Simulation summary

Compound	Space group	System	lab value	Theory	Remark	Result
SrCP<sub>2</sub>	R-3m, No. 166	-	-	r²SCAN	without LO-TO splitting	ω<sub>max</sub>(Γ) 1321 cm⁻¹
ZrS<sub>3</sub>	P2<sub>1</sub>/m, No. 11	-1.2% biaxial strain in the (001) plane	-	rev-vdW-DF2	-	elastic strain energy 2.743 meV/atom; mean biaxial stress (tension positive) -1.785 GPa
BaZn<sub>5</sub>	P6/mmm, No. 191	-	-	LDA (VWN)	-	density of states within about 0.2 eV of the Fermi energy 0.478 states/eV per atom
Sr<sub>4</sub>ZnCd	Cmmm, No. 65	-	-	AM05	-	density of states within about 0.4 eV of the Fermi energy 0.903 states/eV per atom
MgCd<sub>4</sub>S<sub>5</sub>	I-4, No. 82	-	-	GGA-PBEsol	-	elastic modulus C<sub>33</sub> 73.41 GPa; elastic modulus C<sub>44</sub> 26.24 GPa; ν (Hill average) 0.367; isotropic aggregate V<sub>P</sub> 4.395 km s⁻¹; aggregate shear-wave velocity V<sub>S</sub> 2.014 km s⁻¹; Debye temperature from elastic constants 233.4 K
CsKCd<sub>2</sub>As<sub>2</sub>	C2/m, No. 12	-	-	GGA-PBEsol	-	V/N 31.6 Å³/atom
Ga<sub>3</sub>AlAs<sub>2</sub>Bi<sub>2</sub>	Cmm2, No. 35	-	-	GGA-PBEsol	-	bulk modulus B 53 GPa
ZrGeO<sub>4</sub>	I4<sub>1</sub>/a, No. 88	+1.6% biaxial strain in the (100) plane, other dimensions held	-	DD-RSH-CAM	-	calculated bandgap energy 7.01 eV
TiWSi<sub>4</sub>	F222, No. 22	-	-	BEEF-vdW	-	V/N 13.8 Å³/atom
Sr<sub>2</sub>AlAsO<sub>6</sub>	Fm-3m, No. 225	-	-	r²SCAN	-	static dielectric constant κ 17.1
MgS	P42/mnm	-	-	HSEsol	-	calculated lowest direct bandgap 4.361 eV
zinc-blende CdS	F-43m	+1% biaxial strain in the (111) plane	CdS (F-43m): highest zone-centre phonon 246 cm⁻¹ (film, 4.1 nm, 100 K, in situ resonant Raman)	GGA-PBEsol	without LO-TO splitting	ω<sub>max</sub>(Γ) 230 cm⁻¹
FeCo2In3Ga	C2/m	-	-	HISS	doubtful	mixing energy relative to FeCo<sub>2</sub>In<sub>4</sub> and FeCo<sub>2</sub>Ga<sub>4</sub> in the I4/mmm structure 27.28 meV/atom
Ta<sub>4</sub>AlW<sub>5</sub>	P4/mmm, No. 123	-0.5% biaxial strain in the (001) plane	-	GGA-PBEsol	-	density of states within about 0.2 eV of the Fermi energy 0.728 states/eV per atom; elastic strain energy 1.076 meV/atom; mean biaxial stress (tension positive) -1.876 GPa
AuCu2Zn	Pmmm	-	-	MN15-L	-	mean carrier speed at the Fermi energy 10.41 10⁵ m/s
KInS2	R-3m	-	KInS2 (C2/c): volume 27.91 Å³/atom (diffraction)	SOGGA	-	V/N 23.3 Å³/atom